Simulation summary

Formula & Space group & System & experiment & Functional & Result \\
\hline
hexagonal cadmium selenide & - & - & shear modulus 15.3 GPa, Young's modulus 42 GPa, C11 74.9 GPa (single crystal, 300 K), C12 46.1 GPa, C13 39.3 GPa (at room temperature, on a single crystal) & PBE & shear modulus (Hill average) 14.59 GPa; Young's modulus (Hill average) 39.49 GPa; elastic constant C11 65.39 GPa; elastic constant C12 37.40 GPa; elastic constant C13 30.88 GPa \\
beryllium & No. 194 & at 3 GPa & Be (P63/mmc) at ambient pressure: shear modulus 145 GPa (298 K), Young's modulus 287 GPa (293 K), C13 14 GPa (single crystal, 300 K); Be (hcp, P63/mmc) at ambient pressure: C33 336 GPa (single crystal, 298 K); Be (hexagonal, P63/mmc) at ambient pressure: C11 296.4 GPa (single crystal, 225 K), C12 27.6 GPa (single crystal, 75 K) & PET-OMAD-S (machine-learned potential) & shear modulus (Hill average) 141.9 GPa; Young's modulus (Hill average) 314.1 GPa; elastic constant C11 305.2 GPa; elastic constant C12 51.80 GPa; elastic constant C13 36.94 GPa; elastic constant C33 335.3 GPa \\
Ba3Al3SiGe2H3 & No. 146 & - & - & PET-OMAD-S (machine-learned potential) & shear modulus (Hill average) 36.03 GPa; Young's modulus (Hill average) 86.31 GPa; highest zone-centre vibration of the computed cell 1225 cm⁻¹; energy of mixing from BaAlGeH and BaAlSiH in the P3m1 structure -0.049 meV/atom; Poisson's ratio (Hill average) 0.198; longitudinal speed of sound in a polycrystal 4.614 km/s \\
half-Heusler YNiBi & - & - & - & PET-OMAD-S (machine-learned potential) & shear modulus (Hill average) 53.30 GPa; Young's modulus (Hill average) 132.9 GPa; elastic constant C11 178.7 GPa; elastic constant C12 41.68 GPa; elastic constant C44 45.03 GPa; Poisson's ratio (Hill average) 0.246 \\
half-Heusler ScPdSb & No. 216 & - & - & PBEsol & shear modulus (Hill average) 51.21 GPa; Young's modulus (Hill average) 133.2 GPa; elastic constant C11 164.9 GPa; elastic constant C12 84.82 GPa; elastic constant C44 60.39 GPa \\
TaMoN2 & No. 44 & - & - & SevenNet-0 (machine-learned potential) & shear modulus (Hill average) 105.4 GPa; Young's modulus (Hill average) 284.7 GPa; Poisson's ratio (Hill average) 0.351; longitudinal speed of sound in a polycrystal 6.258 km/s; transverse speed of sound in a polycrystal 2.998 km/s; elastic Debye temperature 454.1 K \\
Al3GaSb4 & P-43m & - & - & PET-OMAD-S (machine-learned potential) & shear modulus (Hill average) 28.60 GPa; Young's modulus (Hill average) 71.37 GPa; highest zone-centre vibration of the computed cell 327.7 cm⁻¹; energy of mixing from GaSb and AlSb in the F-43m structure 2.940 meV/atom; Poisson's ratio (Hill average) 0.248; Vickers hardness (empirical estimate) 4.319 GPa \\
Ti2NbCN2 & No. 107 & - & - & SevenNet-l3i5 (machine-learned potential) & shear modulus (Hill average) 149.4 GPa; Young's modulus (Hill average) 377.3 GPa; elastic constant C11 469.9 GPa; elastic constant C12 211.1 GPa; elastic constant C13 137.6 GPa; elastic constant C33 474.6 GPa \\